Calculated properties

- LiScCoH5 (P4/nmm), neutral Co-on-Li antisite, 32-atom cell, from the pure elements: GGA-PBE energy of formation 2.7 eV
- tetragonal gamma-AlLiO2, Sn_Al center, 1/8 substitution: r²SCAN total magnetization of the cell 1 μ_B, maximum local spin moment 0.141 μ_B
- hcp Ir (P6_3/mmc), Ir_i⁰ center, cell size N_atoms = 36: GGA-PBE electronic density of states near the Fermi level (within about 0.4 eV) 1.161 states/eV per atom
- Ga2InAsSb2(11-20) slab (P3m1), 6.6-Å-thick slab: GGA-PBE calculated band-gap energy 0.4 eV
- rock-salt CaO (Fm-3m), (110) surface, 8.6 Å film: GGA-PBE surface energy per unit area 1.5 J/m²; vs experimental value: CaO (Fm-3m): mean surface energy = 1.3 J/m²
- AlInMgO4 (R3m), Ti_Al center, 1/4 substitution: RPBE (remark: doubtful: the moment doesn't fit the electron count, so bands are partly filled on this k-mesh) total magnetization of the cell 0.512 μ_B, maximum local spin moment 0.429 μ_B
- alpha-LiSiNO(100) slab, 5.2-Å-thick slab: GGA-PBE nearest-neighbor distance averaged over all atoms 1.690 Å, vertical distance between the film's topmost and bottommost nuclei 3.978 Å, minimum atomic pair distance r_min 1.577 Å
- MoWS4 (P-3m1), Vac_S⁰ center (site 3 of 4), vs. pure elements, 36 atoms/cell: rVV10 energy of formation 3.0 eV
- ZrGeO4 (I4_1/a): HSE06@PBE calculated band-gap energy 6.0 eV
- Ga4InP5 (Cm): PET-MAD-S 1.6 (machine-learned potential) elastic-constant Debye temperature T_D 387.6 K
- AlGaIn2N4(11-20) slab (P3m1), 6.7-Å-thick slab: TPSS CBM depth below vacuum 4.4 eV
- Cu, (0001)-cut slab, ~10 Å thick: r²SCAN electronic density of states near the Fermi level (within about 0.2 eV) 0.337 states/eV per atom
- Co3FeTi4 (Im-3m): PET-OMat-S (machine-learned potential) bulk modulus B 158 GPa
- C14 CrBe2(10-10) slab, 10.9-Å-thick slab: LDA (remark: doubtful) work function Φ 4.9 eV
- Ti3GeO8 (Imm2): r2SCAN+rVV10 (remark: doubtful: it includes the strain energy of another functional's geometry) energy relative to the composition-weighted average of TiO2 and GeO2 in their I4/mmm forms -5.721 meV per atom
- CdPbTe2(11-20) slab (R-3m), 4.5-Å-thick slab: GGA-PBE IP 4.9 eV
- Ga2In3As3Sb2(11-20) slab (R3m), 4.3-Å-thick slab: GGA-PBEsol surface energy per unit area 0.4 J/m²
- GaInPSb (Cm): GGA-PBEsol mean Sb–neighbor distance (4 nearest neighbors) 2.719 Å
- GaS, Vac_S⁰ center in a sheet, cell size N_atoms = 36: GGA-PBE separation of the outermost nuclei along the surface normal 4.866 Å, average displacement of first-nearest-neighbor atoms away from the defect site -0.218 Å, max. displacement of host atoms 0.260 Å
- V2TiHfO8 (P2): MACE-MPA-0 (machine-learned potential) volume per atom 12 A^3/atom
- Ti2ZrHfO8 (Pm): RPBE enthalpy of formation -3.1 eV per atom
- FeCo(001) slab (Imma), 11.9-Å-thick slab: LDA calculated band-gap energy 0.0 eV; vs experimental value: bulk FeCo (phase not stated): band gap = 0 eV (metallic, no gap)
- NaScHgCd (P4mm), (110) surface, 9.8 Å film: LDA (remark: doubtful: it includes the strain energy of another functional's geometry) surface energy per unit area 0.9 J/m²
- Cu4KS3 (P4/mmm), Se_S center (4-fold site), 1/12 substitution: LDA electronic density of states near the Fermi level (within about 0.4 eV) 0.503 states/eV per atom
- ilmenite-type NbNaO3 (R-3), Nb_Na⁰ center, cell size N_atoms = 40: GGA-PBEsol average displacement of first-nearest-neighbor atoms away from the defect site -0.236 Å, max. displacement of host atoms 0.356 Å
- Mo2Se2TeS, Sn_Mo center (next to 2 Mo, 2 S, 3 Se and 1 Te) in a sheet, 1/12 substitution: SevenNet-l3i5 (machine-learned potential) substitutional energy 0.9 eV
- ZrHfSi2O8 (I-4), Ga_Si center (site 1 of 2), 1/4 substitution: GGA-PBE unit-cell parameter a 4.822 Å, lattice constant c 10.58 Å, doped-site bond distance d_avg, averaged over the 4 nearest neighbours 1.860 Å, volumetric strain based on volume per atom 2.771 %
- AlN (Fm-3m), (001) surface, 12.2 Å film: r²SCAN CBM depth below vacuum 1.1 eV; vs experimental value: AlN (phase not stated): electron affinity = 1.9 eV (clean surface, approximate)
- Mo3NaSe3(0001) slab (P6_3/m), 9.0-Å-thick slab: PET-OMAD-S (machine-learned potential) surface energy per unit area 1.0 J/m²
- Y2CsCAs (P4mm), Ca_Y center, +1% biaxial strain in the (001) plane (indexed on the ordered cell), 8.33% Ca doping: GGA-PBE unit-cell parameter a 4.844 Å, lattice constant c 7.605 Å, doped-site bond distance d_avg, averaged over the 2 nearest neighbours 2.639 Å, volumetric strain based on volume per atom -0.002 %
- Sn3Ge (P-4m2), neutral Sn-on-Ge antisite, under -1.6% of biaxial strain in the (001) plane, 32-atom cell, Ge-rich: GGA-PBE energy of formation -0.1 eV
- α-GeTe (R3m), (11-20) surface, 4.2 Å film: HSE06@PBE calculated band-gap energy 1.0 eV; vs experimental value: bulk GeTe (distorted rock salt, R3m): band gap = 0.6 eV